DFT results

When trigonal Ta2TiC3 (tantalum titanium carbide) [P-3m1] (ε_[0001] = -1.5%, uniaxial) is calculated with PBEsol, the unit-cell parameter a is 3.127 angstrom, the unit-cell edge length c is 7.482 angstrom, the mass per unit volume is 11.69 g/cm3, the average distance from each atom to its closest neighbor is 2.188 angstrom, the shortest C–X distance (X in the first shell) is 2.175 angstrom and the first-shell C bond distance (max.) is 2.215 angstrom. We ran r2SCAN on orthorhombic ordered Hf0.8Zr0.2N [Immm] (biaxially strained by +1% in the (001) plane) and found that its unit-cell parameter a is 3.231 angstrom, its lattice constant b is 4.572 angstrom, its unit-cell edge length c is 15.90 angstrom, its mass per unit volume is 12.37 g/cm3, its average distance from each atom to its closest neighbor is 2.250 angstrom and its shortest Hf–X distance (X in the first shell) is 2.225 angstrom. When InSb (indium antimonide) is calculated with LDA, the unit-cell parameter a is 6.461 angstrom, the mass per unit volume is 5.827 g/cm3 and the average distance from each atom to its closest neighbor is 2.798 angstrom. In the lab, it shows a = 6.48 Å (cubic) and a density of 5.78 g/cm³ (300 K). We ran PBEsol on orthorhombic AgAuTe (silver gold telluride) [Cmcm] (remark: doubtful) and found that its unit-cell parameter a is 4.400 angstrom. When trigonal HfNb2Mo3N6 (hafnium niobium molybdenum nitride) [P3m1] (ε_[1-100] = +3%, uniaxial) is calculated with r2SCAN, the unit-cell parameter a is 2.970 angstrom, the unit-cell edge length c is 17.17 angstrom, the mass per unit volume is 9.511 g/cm3, the average distance from each atom to its closest neighbor is 2.209 angstrom, the shortest Mo–X distance (X in the first shell) is 2.191 angstrom and the first-shell Mo bond distance (max.) is 2.225 angstrom. When tetragonal Sr2TiNbO6 (strontium titanium niobium oxide) [P4/mmm] (biaxially strained by +1.5% in the (001) plane) is calculated with PBEsol, the unit-cell parameter a is 4.022 angstrom, the unit-cell edge length c is 7.857 angstrom, the mass per unit volume is 5.382 g/cm3, the average distance from each atom to its closest neighbor is 2.133 angstrom, the shortest O–X distance (X in the first shell) is 1.951 angstrom and the first-shell O bond distance (max.) is 2.011 angstrom. We ran PBE on rhombohedral GeSi3C [R3m] (biaxially strained by +2.4% in the (0001) plane) and found that its unit-cell parameter a is 3.694 angstrom, its unit-cell edge length c is 44.78 angstrom, its mass per unit volume is 3.180 g/cm3, its average distance from each atom to its closest neighbor is 2.153 angstrom, its shortest Si–X distance (X in the first shell) is 1.911 angstrom and its first-shell Si bond distance (max.) is 2.431 angstrom. When Zr2CSn MAX phase [P63/mmc] (-0.75% biaxial strain in the (0001) plane) is calculated with r2SCAN, the unit-cell parameter a is 3.354 angstrom, the unit-cell edge length c is 14.72 angstrom, the mass per unit volume is 7.254 g/cm3, the average distance from each atom to its closest neighbor is 2.507 angstrom, the shortest C–X distance (X in the first shell) is 2.308 angstrom and the first-shell C bond distance (max.) is 2.308 angstrom. Measurements on unstrained Zr2CSn (211 MAX phase, P63/mmc) find a = 3.358, c = 14.57 Å and a density of 7.16 g/cm³ (theoretical density from lattice parameters). We ran LDA on rhombohedral CdMnSeTe [R-3m] and found that its unit-cell parameter a is 3.697 angstrom, its unit-cell edge length c is 42.25 angstrom, its mass per unit volume is 7.448 g/cm3 and its average distance from each atom to its closest neighbor is 2.654 angstrom. When rhombohedral BiScO3 (bismuth scandium oxide) [R3c] (biaxially strained by -1.5% in the (0001) plane) is calculated with PBEsol, the unit-cell parameter a is 5.623 angstrom, the unit-cell edge length c is 14.51 angstrom, the mass per unit volume is 7.574 g/cm3, the average distance from each atom to its closest neighbor is 2.095 angstrom, the first-shell Bi bond distance (max.) is 2.431 angstrom and the ε_zz (z normal to the (0001) plane) is 1.432 %. When tetragonal ordered PbS0.5Se0.5 [P4/nmm] (biaxially strained by +0.75% in the (001) plane) is calculated with r2SCAN, the unit-cell parameter a is 4.331 angstrom, the unit-cell edge length c is 12.16 angstrom, the mass per unit volume is 7.654 g/cm3, the average distance from each atom to its closest neighbor is 2.994 angstrom, the shortest S–X distance (X in the first shell) is 2.955 angstrom and the first-shell S bond distance (max.) is 3.062 angstrom. We ran PBE on SnPb2S3 [I4/mmm] (-1.5% uniaxial strain along [001]) and found that its unit-cell parameter a is 4.223 angstrom, its unit-cell edge length c is 17.61 angstrom, its mass per unit volume is 6.656 g/cm3, its average distance from each atom to its closest neighbor is 2.903 angstrom, its shortest S–X distance (X in the first shell) is 2.880 angstrom and its first-shell S bond distance (max.) is 3.000 angstrom. We ran PBE+D3(BJ) on monoclinic In3GaTeSe3 [Cm] (ε_[001] = +1%, uniaxial) and found that its unit-cell parameter a is 16.84 angstrom, its lattice constant b is 4.018 angstrom, its unit-cell edge length c is 7.062 angstrom, its mass per unit volume is 5.476 g/cm3, its average distance from each atom to its closest neighbor is 2.627 angstrom and its shortest Ga–X distance (X in the first shell) is 2.534 angstrom. When HfWO5 [Pmn21] (-0.5% uniaxial strain along [001]) is calculated with r2SCAN, the unit-cell parameter a is 3.844 angstrom, the lattice constant b is 3.930 angstrom, the unit-cell edge length c is 13.14 angstrom, the mass per unit volume is 7.401 g/cm3, the average distance from each atom to its closest neighbor is 1.887 angstrom and the shortest W–X distance (X in the first shell) is 1.764 angstrom. We ran PBEsol on cubic BaTiO3 and found that its unit-cell parameter a is 3.984 angstrom, its mass per unit volume is 6.122 g/cm3, its average distance from each atom to its closest neighbor is 2.157 angstrom, its shortest Ti–X distance (X in the first shell) is 1.992 angstrom and its first-shell Ti bond distance (max.) is 1.992 angstrom. Experimentally, it has a = 3.98 Å (E2_1 (perovskite type), listed as cubic, diffraction) and a density of 6 g/cm³ (cubic perovskite). When Nb2CrSe4 [C2/m] (+2% uniaxial strain along [100]) is calculated with PBEsol (remark: doubtful), the unit-cell parameter a is 13.59 angstrom, the lattice constant b is 3.325 angstrom, the unit-cell edge length c is 6.212 angstrom, the mass per unit volume is 7.258 g/cm3, the average distance from each atom to its closest neighbor is 2.482 angstrom and the shortest Nb–X distance (X in the first shell) is 2.561 angstrom. Experiment gives Nb2CrSe4 (C2/m) a = 14.03, b = 3.481, c = 6.28 Å (diffraction, on the paper's own axes). We ran PBE on hexagonal Fe3TlSe3 (iron thallium selenide) [P63/m] (spin polarisation off) and found that its unit-cell parameter a is 8.915 angstrom, its unit-cell edge length c is 4.114 angstrom, its mass per unit volume is 7.140 g/cm3 and its average distance from each atom to its closest neighbor is 2.529 angstrom. We ran PBE+D3(BJ) on 3R-MoS2 (pressure: 2 GPa) and found that its unit-cell parameter a is 3.136 angstrom, its unit-cell edge length c is 17.51 angstrom, its mass per unit volume is 5.344 g/cm3, its average distance from each atom to its closest neighbor is 2.392 angstrom, its shortest Mo–X distance (X in the first shell) is 2.391 angstrom and its first-shell Mo bond distance (max.) is 2.393 angstrom. In experiments on MoS2 (3-layer polytype, R3m) at ambient pressure, a = 3.17, c = 18.38 Å. In experiments on MoS2 (3R, R3m) at ambient pressure, the density is 5.0098 g/cm³ (single crystal). When monoclinic LiNbO3 (lithium niobium oxide) [C2/m] is calculated with PBEsol, the unit-cell parameter a is 5.026 angstrom, the lattice constant b is 9.624 angstrom, the unit-cell edge length c is 5.046 angstrom, the mass per unit volume is 4.110 g/cm3, the average distance from each atom to its closest neighbor is 1.968 angstrom and the interaxial angle β in the conventional cell is 101.8 deg. When LiNbO3 (trigonal 3m, R3c) is measured, the density is 4.64 g/cm³ (single crystal). When orthorhombic ScTaGe4 (scandium tantalum germanide) [F222] is calculated with PBE, the unit-cell parameter a is 5.161 angstrom, the lattice constant b is 8.830 angstrom, the unit-cell edge length c is 9.046 angstrom, the mass per unit volume is 8.321 g/cm3, the average distance from each atom to its closest neighbor is 2.698 angstrom and the shortest Sc–X distance (X in the first shell) is 2.709 angstrom. We ran PBE on In2AlN3 [Cmc21] (+3% biaxial strain in the (001) plane) and found that its unit-cell parameter a is 3.503 angstrom, its lattice constant b is 18.44 angstrom, its unit-cell edge length c is 5.397 angstrom, its mass per unit volume is 5.688 g/cm3, its average distance from each atom to its closest neighbor is 2.068 angstrom and its shortest Al–X distance (X in the first shell) is 1.919 angstrom. When tetragonal ordered Ge0.25Si0.75O2 [P-4m2] is calculated with r2SCAN, the unit-cell parameter a is 5.318 angstrom, the unit-cell edge length c is 7.553 angstrom, the mass per unit volume is 2.215 g/cm3 and the average distance from each atom to its closest neighbor is 1.612 angstrom. When triclinic LiNbOH3 [P-1] is calculated with PBE, the unit-cell parameter a is 4.663 angstrom, the lattice constant b is 5.118 angstrom, the unit-cell edge length c is 5.606 angstrom, the mass per unit volume is 3.171 g/cm3 and the average distance from each atom to its closest neighbor is 1.903 angstrom. We ran PBEsol on tetragonal CdZnHg2Te4 (cadmium zinc mercury telluride) [P-42m] (ε_[001] = +3%, uniaxial) and found that its unit-cell parameter a is 6.329 angstrom, its unit-cell edge length c is 6.593 angstrom, its mass per unit volume is 6.849 g/cm3, its average distance from each atom to its closest neighbor is 2.720 angstrom, its shortest Cd–X distance (X in the first shell) is 2.812 angstrom and its first-shell Cd bond distance (max.) is 2.812 angstrom.